Calculated properties

When unstrained AgZn (phase not stated) is measured, the band gap is 0 eV (metallic, no gap). At the r²SCAN level, CsCl-type AgZn (-1% axial strain in the [111] direction) shows a calculated band gap of 0.0 eV.
According to GGA-PBEsol, Ga5AlP4As2 (space group P3m1) has a calculated band gap of 0.4 eV.
According to rSCAN, Li2TaNbS6 (space group R3) (+2% biaxial strain in the (0001) plane) has a calculated band gap of 1.1 eV.
At the HSE06@PBE level, a two-dimensional (2D) nanosheet of gallium selenide shows a calculated band gap of 2.6 eV.
At the GGA-PBEsol level, the manganese cobalt boride MnCoB (space group Pnma) (remark: not the ground state) shows a calculated band gap of 0.0 eV.
At the HSE06 level, LaGeNO2 (space group I2_12_12_1) shows a calculated band gap of 1.1 eV.
At the HSE06 level, Sb2Se2Te (space group R-3m) ((0001) in-plane biaxial strain of -2%) shows a calculated band gap of 0.4 eV.
According to PBE+D2, ordered GeS1.75Se0.25 (space group P3m1) ((0001) in-plane biaxial strain of +2%) (remark: doubtful: the gap is so narrow that the bands may be crossed or inverted) has a calculated band gap of 0.0 eV.
At the r²SCAN level, indium bismuthide (space group P4/nmm) shows a calculated band gap of 0.0 eV.
In experiments on Ba0.5Sr0.5TiO3 (alloy, Pm-3m), the optical gap is 3.05 eV (film, spin-coated at 5500 rpm on Si, annealed at 850 C, Tauc plot from reflectance). At the GGA-PBEsol level, BST50 (space group Pmm2) (uniaxial [100] strain of +2.25%, laterally clamped) shows a calculated band gap of 1.8 eV.
According to BLYP, cubic cesium lead bromide (space group Pm-3m) has a calculated band gap of 1.8 eV.
At the PBE+D3(BJ) level, ordered Ge0.5Si2.5N4 (space group I-4) (-3% axial strain in the [110] direction) shows a calculated band gap of 3.6 eV.
At the GGA-PBEsol level, Ga4AlP4As (space group Imm2) shows a calculated band gap of 1.4 eV.
At the LDA level, Pb2Hg2SeTe3 (space group Cm) (lattice parameters set to Cd2Hg2SeTe3 values) shows a calculated band gap of 0.0 eV.
In experiments on Tl4PbTe3 (I4/mcm), the band gap is 0.19 eV (tetragonal, single crystal, ellipsometry / UV-vis diffuse reflectance). At the rSCAN level, the thallium lead telluride Tl4PbTe3 (space group I4/mcm) shows a calculated band gap of 0.4 eV.
Experiment gives CuYO2 (phase not stated) an optical gap of 3.5 eV. According to r²SCAN, delafossite CuYO2 (space group R-3m) has a calculated band gap of 3.0 eV.
In experiments on WMoS2Se2 (alloy, P63/mmc), the optical gap is 1.74 eV (nanostructure, UV-Vis absorbance). According to LDA, WMoS2Se2 (space group Cm) (shear strain of +2.4% between the [010] and [001] directions) has a calculated band gap of 0.7 eV.
According to r²SCAN, Sn2GeSiO8 (space group Cmmm) (+2.4% axial strain in the [001] direction) has a calculated band gap of 2.0 eV.
At the r2SCAN+rVV10 level, zinc silicon nitride (space group P-6m2) (lattice parameters set to ZnGeN2 values) shows a calculated band gap of 0.0 eV.
At the LDA level, BiSb3S3Te3 (space group R3m) (uniaxial [100] strain of -3%, laterally clamped) shows a calculated band gap of 0.2 eV.
At the GGA-PBEsol level, CdHg3Zn2O6 (space group P3m1) (at 9 GPa) shows a calculated band gap of 0.0 eV.
At the PBE0@PBE level, HgTeWO6 (space group P-421m) shows a calculated band gap of 4.6 eV.
According to HSE06, Bi2Sb2Se3Te3 (space group Pm) (under biaxial strain of -1.5% in the (001) plane, other dimensions fixed) has a calculated band gap of 0.4 eV.
According to LDA, ordered Sc0.5Al0.5N (space group R-3m) has a calculated band gap of 0.4 eV.
According to optB86b-vdW, the Ti-Ag-Au compound Ti6AgAu (space group P4/mmm) (ordered, space group P4/mmm, 67% unlike pairs) has a calculated band gap of 0.0 eV.
At the optB88-vdW level, the magnesium gallium vanadium phosphide Mg2GaVP4 (space group I-4) ((100) in-plane biaxial strain of +2%) shows a calculated band gap of 0.0 eV.
At the GGA-PBE level, the calcium lead zirconium oxide CaPbZr2O6 (space group Amm2) shows a calculated band gap of 3.3 eV.
According to WC, rutile tungsten dioxide ((001) in-plane biaxial strain of +1.6%) has a calculated band gap of 0.0 eV.
In the lab, ZnSe (P63mc) shows a band gap of 2.8 eV (wurtzite, 0 K, direct). According to HSE06@PBE, wurtzite zinc selenide has a calculated band gap of 2.4 eV.
According to LDA, the magnesium tin oxide MgSnO2 (space group P4/nmm) (lattice parameters set to CdSnO2 values) has a calculated band gap of 1.0 eV.
At the LAK level, TaNbP2 (space group Imm2) (+3% shear strain between [010] and [001]) shows a calculated band gap of 0.0 eV.
At the LDA level, the hafnium tin sulfide HfSn3S8 (space group P-4m2) (at 1.5 gigapascals) shows a calculated band gap of 0.0 eV.